| Formula | Space group | experiment | Theory | Bulk modulus [GPa] |
|---|---|---|---|---|
| α-germanium telluride | R3m, #160 | bulk modulus 36.7 GPa (resonant ultrasound spectroscopy at room temperature) | r2SCAN+rVV10 | 37 |